C4H2O2SCl2 (C2/c): theory against experiment

### Volume
| source | value | notes |
|---|---|---|
| r2SCAN+D4 | 14.99 Å³/atom | calculated |
| r2SCAN+rVV10 | 14.6 Å³/atom | calculated |
| experiment | 15.96 Å³/atom | 296 K, diffraction |